First-principles data

1. WBa₂O₅ (Pnma, No. 62): r²SCAN separation between the STH level and the top of the valence band 2.33 eV, STH binding energy 0.97 eV
2. Sc6Pd6CuAl16 (Immm): r²SCAN (remark: the magnetic order is undecided) net magnetization 0.1 μB per atom
3. GaSi3C3N (R3m): r²SCAN volumetric mass density 4.01 g cm⁻³, cohesive energy per atom 5.95 eV/atom
4. Cu3O4 (C2/c): r2SCAN+U+rVV10 compression modulus 80 GPa
5. Al₃Sc₅Ba₂O₂ (I4/mmm, No. 139): PBEsol mean atomic volume 22 Å³ per atom
6. Ni3Rh (Pm-3m): r²SCAN volumetric mass density 10.03 g cm⁻³, decomposition energy (negative if stable) 17 meV/atom, cohesive energy per atom 4.83 eV/atom, DOS at the Fermi level 1.12 per eV per atom
7. Ni₄TiGeRe₄Te₂O₂₈ (P312, No. 149): r2SCAN+U+rVV10 net magnetization 0.0 μB per atom
8. Ta₂Ca₄O₉ (P2₁/c, No. 14): a hybrid's calculation of manganese's light (HSE06 ΔSCF on r2SCAN+U's structure, scaled to measurement) luminescence energy of divalent manganese 1.87 eV